compound, space group, case, method, remark, result, measured
AsGaInP, "P3m1, No. 156", -, r2SCAN meta-GGA, -, theoretical smallest direct gap 0.277 eV, -
Al4SSe2Te, -, nanosheet, PBE+D3(BJ), doubtful, ionization energy 5.33 eV, -
MoN3W2, "Amm2, No. 38", -, MACE-MPA-0 (machine-learned potential), -, volume 9.8 Å³/atom, -
PbAl2SnO6, R3, -, MACE-MPA-0 (machine-learned potential), -, volume 11.4 Å³/atom, -
Ge2HfNbSi2, "C2, No. 5", -, DFT (PBEsol), -, density of states within about 0.2 eV of the Fermi level 0.283 states/eV per atom, -
TiSiC2, P3m1, +2% biaxial strain in the (0001) plane, DFT (PBEsol), -, lattice constant a 3.245 Å; lattice constant c 15.65 Å; density 3.489 g/cm³; mean distance to the nearest neighbour 1.943 Å; shortest distance from C to its first shell of neighbours 1.855 Å; longest distance from C to its first shell of neighbours 2.067 Å, -
HfN4TiZr2, "Pmm2, No. 25", +2% isotropic strain within the (001) plane, r2SCAN meta-GGA, -, volume 11.7 Å³/atom, -
CSi3, R3m, -, GFN1-xTB (tight binding), -, elastic constant C44 55.62 GPa, -
Sb2Te3, -, nanosheet, SCAN, -, electron affinity 4.29 eV, -
CoO, "P4_2/mmc, No. 131", -, DFT (PBEsol), -, volume 9.2 Å³/atom, CoO (Fm-3m): volume = 9.71 Å³/atom (diffraction)
Mo, P63/mmc, -, AM05, -, density of states within about 0.2 eV of the Fermi level 1.275 states/eV per atom; mean Fermi velocity 5.265 10⁵ m/s; energy relative to the bcc structure 456.6 meV/atom, -
CMg2PY, "P4mm, No. 99", -, DFT (PBEsol), -, energy of formation -0.47 eV/atom, -
SiSmZn, "P4/nmm, No. 129", "uniaxial strain ∥ [100]: -4.5%, transverse dimensions constant", DFT (PBE), -, net moment 2.01 μB/atom, -
cubic O3SrZr, -, P = 7.5 GPa, PW91, doubtful, hole mass (harmonic mean over directions) 1.256 m_e, -
N2OTi2, "Cmc2_1, No. 36", -, SevenNet-0+D3(BJ) (machine-learned potential), -, volume 15.3 Å³/atom, -
Ta2TiW3, "P2/m, No. 10", "+2.4% (100) biaxial strain, out-of-plane dimension fixed", PET-MAD-S 1.6 (machine-learned potential), -, "energy relative to the unstrained cell 24.72 meV/atom; mean in-plane stress, positive in tension 9.529 GPa", -